1. BaCaW2O8 (I-4), -1% biaxial strain in the (001) plane: HSE06@PBE theoretical band gap 6.1 eV
2. wurtzite silicon carbide, +2% biaxial strain in the (0001) plane, other dimensions held: DFT (PBEsol) mean distance to the nearest neighbour 1.908 Å, shortest distance from Si to its first shell of neighbours 1.908 Å, longest distance from Si to its first shell of neighbours 1.915 Å
3. Sc2AgTiN4 (P-6m2): vdW-DF-C09 (remark: doubtful: it includes the strain energy of another functional's geometry) formation energy -1.4 eV per atom
4. HfCoNiSi2 (I-4m2), +2.4% biaxial strain in the (110) plane: DFT (PBEsol) volume 14 Å³ per atom
5. LiAlH4 (I41/a), +2% uniaxial strain along [001]: DFT (PBEsol) hole mass (harmonic mean over directions) 6.771 m_e, energy relative to the unstrained cell 0.404 meV/atom, uniaxial stress, positive in tension 1.028 GPa
6. wurtzite zinc telluride (P6_3mc), +1% biaxial strain in the (0001) plane: HSE06@PBE theoretical band gap 1.9 eV; vs lab value: ZnTe (P63mc): band gap 2.3 eV (nanostructure, micro-photoluminescence of single nanowires at room temperature)
7. Sb2Al3As5 (R3m): SevenNet-0 (machine-learned potential) volume 28 Å³ per atom
8. Pb2HfTiO6 (P4/mmm): revTPSS theoretical band gap 1.7 eV